Calculated properties

PBEsol run on Pt2GeSi in Pm finished: average DOS within approximately ±0.4 eV of the Fermi level = 0.213 states/eV per atom
MACE-MPA-0 (machine-learned potential) run on hexagonal Al2 W1 in No. 194 finished: enthalpy of formation = 0.37 eV/atom
GW (G₀W₀@PBE) run on trigonal Ga1 N2 Y1 in No. 156 finished: calculated Eg^dir = 2.034 eV
HSE06@PBE run on ZB GaAs, -1.6% equibiaxial strain in (001) finished: calculated Eg = 0.96 eV; vs observed: unstrained GaAs (cubic, F-43m): band gap = 1.35 eV
PBEsol run on monoclinic Cd3 Pb1 S2 Se2 in No. 8, +1% equibiaxial strain in (100) finished: lattice parameter a = 15.70 Å, b = 4.295 Å, c-axis lattice parameter = 7.529 Å, density = 5.536 g/cc, ⟨dNN⟩ = 2.614 Å, shortest Se nearest-neighbour distance = 2.628 Å
PBEsol run on hexagonal Ba2 Cu2 P1 Sb1 in No. 187, +1% equibiaxial strain in (0001) finished: lattice parameter a = 4.392 Å, c-axis lattice parameter = 9.301 Å, density = 5.927 g/cc, ⟨dNN⟩ = 2.805 Å, shortest Ba nearest-neighbour distance = 3.345 Å, maximum first-shell bond length around barium = 3.539 Å
PBEsol run on monoclinic Al2 Cu1 Pt1 in No. 10, -3% equibiaxial strain in (001) finished: mean atomic volume = 13.6 Å^3/atom
HSE06@PBE run on trigonal Ge1 O8 Si2 Sn1 in No. 156 finished: calculated Eg = 5.03 eV
PBEsol run on cubic Ni1 Zn1 in No. 221, cell parameters taken from AgZn finished: magnetization M = 0.00 μB/atom
PBE run on B3NAsSb in P3m1 finished: mean atomic volume = 12.9 Å^3/atom
PW91 run on In2NS in R-3m finished: mean atomic volume = 17.8 Å^3/atom
r2SCAN run on InGa3N2As2 in Pm, +1% uniaxial strain along [010] finished: average DOS within approximately ±0.2 eV of the Fermi level = 0.096 states/eV per atom, E(ε) − E(0) = 0.620 meV/atom, uniaxial stress (+ tensile, − compressive) = 1.120 GPa
r2SCAN+rVV10 run on cubic Nb1 Ru1 Si1 in No. 216 finished: average DOS within approximately ±0.2 eV of the Fermi level = 1.160 states/eV per atom, average Fermi velocity = 3.264 10⁵ m/s
r2SCAN+rVV10 run on monoclinic Co3 Ni1 Si8 in No. 12 finished: average DOS within approximately ±0.4 eV of the Fermi level = 0.248 states/eV per atom
PBEsol run on tetragonal Hf1 O6 Pb1 Sr2 in No. 87 (remark: doubtful: it includes the strain energy of another functional's geometry) finished: enthalpy of formation = -2.64 eV/atom
PET-OMat-S (machine-learned potential) run on orthorhombic Se5 V2 in No. 55, P = 3 GPa finished: mean atomic volume = 22.1 Å^3/atom
PBEsol run on cubic Mn1 Pd2 Sb1 in No. 225, cell parameters taken from MnNi2Sb finished: magnetization M = 0.94 μB/atom; vs observed: unstrained Mn1 Pd2 Sb1 (L21): saturation moment per atom = 1.1 μB (spontaneous magnetisation at 4.2 or 5 K)
PBE run on Rh2O3(II)-type In2O3 finished: mean atomic volume = 12.9 Å^3/atom; vs observed: In2O3 (R-3c): volume = 12.61 Å³/atom (diffraction)
Tersoff (force field) run on 21R-SiC finished: mean atomic volume = 9.8 Å^3/atom; vs observed: SiC (P3m1): volume = 10.34 Å³/atom (diffraction)
PBEsol run on MgZnTe2 in P-4m2, +1% biaxial strain in the (001) plane finished: lattice strain perpendicular to the (001) planes = -1.190 %
HSE06@PBE run on monoclinic As1 Ga3 P2 in No. 9, -2% equibiaxial strain in (001) finished: calculated Eg^dir = 2.396 eV
PBEsol run on HfMn6Sn6 in P6/mmm finished: magnetization M = 0.98 μB/atom
HSE06@PBE run on Ge1 Pb3 Se4, ultrathin sheet (remark: doubtful) finished: ionization potential (IP) = 4.24 eV
HSE06 run on Mo1 Te2, ultrathin sheet finished: E_vac − E_CBM = 3.47 eV
GFN1-xTB (tight binding) run on trigonal Mo1 S1 Se3 W1 in No. 156, -0.75% equibiaxial strain in (0001) finished: directionally averaged hole effective mass (harmonic mean) = 0.751 m_0, E(ε) − E(0) = 1.215 meV/atom, mean biaxial stress (tension positive) = -1.414 GPa
PBEsol run on γ-P3N5, -3.6% [001] uniaxial strain finished: maximum first-shell bond length around nitrogen = 1.748 Å, average transverse strain = 0.309 %
LDA run on trigonal Bi1 Ga1 O4 in No. 152 finished: me* = 0.39 m_0
PBE run on cubic Ge1 Pt1 in No. 216 finished: average DOS within approximately ±0.2 eV of the Fermi level = 0.440 states/eV per atom, average Fermi velocity = 9.109 10⁵ m/s, elastic tensor component C11 = 101.2 GPa, elastic tensor component C12 = 99.59 GPa, elastic tensor component C44 = -1.00 GPa
CHGNet 0.3.0 (machine-learned potential) run on orthorhombic ordered Ge0.125Si0.875 in No. 38, ε = +1% along [001], all other strain components zero (remark: without LO-TO splitting) finished: highest optical phonon frequency at Γ = 378 cm⁻¹
CHGNet 0.3.0 (machine-learned potential) run on monoclinic Ag2 Au1 Cu3 Sn2 in No. 6, +0.5% equibiaxial strain in (001) (remark: doubtful: it relaxed to a cell whose proportions differ from the given one's by over 8%) finished: E(ε) − E(0) = 0.200 meV/atom, mean biaxial stress (tension positive) = 0.387 GPa
LDA run on monoclinic Mo4 S2 Se1 Te5 in No. 6 (remark: doubtful) finished: me* = 0.60 m_0
PBE run on tetragonal B1 O4 V1 in No. 82 finished: calculated Eg^dir = 2.869 eV